Calculated properties

- SnSe₂ (P4₂/mnm, tetragonal): PBEsol cell volume per atom 27.5 Å^3/atom [measured: SnSe2 (P-3m1): volume = 25.73 Å³/atom (diffraction)]